[r²SCAN+rVV10] tetragonal NiFeZr2Sb2 in I-42d, No. 122: bulk modulus = 145 GPa
[r²SCAN+rVV10] Cs6PdI4 in R-3c, (02-21) surface: surface energy = 0.2 J/m²
[r²SCAN] orthorhombic PtThY2 in Pnma, No. 62: density = 8.70 g/cm³, cohesive energy = 5.66 eV/atom, states at Fermi level = 1.056 per eV per atom
[RPBE] monoclinic GaTa3Ge4As in C2, No. 5, (2 0 1) face, slab: large: adsorption energy of H by RPBE = -0.16 eV, adsorption energy of N by RPBE = -0.56 eV, adsorption energy of H less that of N by RPBE = 0.40 eV
[r²SCAN] cubic ordered CoGa0.5Al0.5 in Fm-3m, No. 225: volume = 12 Å³ per atom
[r²SCAN+rVV10] orthorhombic GeTa4Te4 in Ibam, No. 72, (1 1 0) face: surface energy = 0.2 J/m²
[r²SCAN] monoclinic Sn4Co3 in C2/m, No. 12: net magnetic moment = 0.0 μB per atom
[r²SCAN] Cs5BaPd9Se12 in Fmm2: bulk modulus = 23 GPa
[r²SCAN] orthorhombic NbZrYO6 in Pban, No. 50: density = 5.72 g/cm³, energy above competing phases = 26 meV/atom, cohesive energy = 7.23 eV/atom
[the study of doping limits (r²SCAN, against HSE06's band edges)] orthorhombic Mg2OSe in Pmmn, No. 59: n-type doping limit below the conduction-band bottom = 0.38 eV, p-type doping limit above the valence-band top = -0.16 eV
[LDA] monoclinic Dy2O3 in C2/m, No. 12 (remark: 4f moments left out): net magnetic moment = 0.0 μB per atom
[r²SCAN+rVV10] orthorhombic Ga4RbGe in Pmn2_1, No. 31: volume = 24 Å³ per atom
[r²SCAN] Cu24Al7Te in Pm-3m, dilute Te solute: heat of solution of the dopant = 1.53 eV, heat of solution of the dopant at saturation = 2.06 eV, change of volume by one atom of the dopant = 11.1 Å³, binding energy of the dopant with a vacancy = 0.50 eV
[r²SCAN] monoclinic IrRhBi2Ra4O10 in C2, No. 5: shear modulus = 39 GPa, Young's modulus = 102 GPa
[r²SCAN] orthorhombic SnLaCaSbO7 in Imma, No. 74: volume = 13 Å³ per atom
[r²SCAN+rVV10] Rb2MoS4 in Pnma: volume = 30 Å³ per atom [lab value: volume = 30.18 Å³/atom (293 K, diffraction)]
[r²SCAN] NaCaSbO4 in Pbcn, (110) surface: ionization potential = 5.0 eV
[r²SCAN] half-Heusler IrTiSb: bulk modulus = 172 GPa
[r²SCAN+rVV10] triclinic Bi2Sr9Te6 in P-1, No. 2: bulk modulus = 33 GPa
[r²SCAN] monoclinic TaDyO4 in C2/c, No. 15, (0 1 0) face, against: InP (remark: 4f levels left out): semilocal ionisation energy = 7.87 eV, semilocal electron affinity = 3.24 eV
[r²SCAN] rhombohedral W3TiC4 in R-3m, No. 166, (10-17) face: work function = 4.2 eV
[r²SCAN] Cs5Ge3 in P1, (001) surface (remark: perhaps lowered by a distortion): surface energy = 0.1 J/m²
[r²SCAN] hexagonal Ni3Ge2 in P-6m2, No. 187: shear modulus = 63 GPa, Young's modulus = 169 GPa
[rev-vdW-DF2] hexagonal Bi2Se3 in P6_3mc, No. 186: density = 7.42 g/cm³, energy above competing phases = -66 meV/atom [lab value: Bi2Se3 (tetradymite, R-3m): density = 7.51 g/cm³]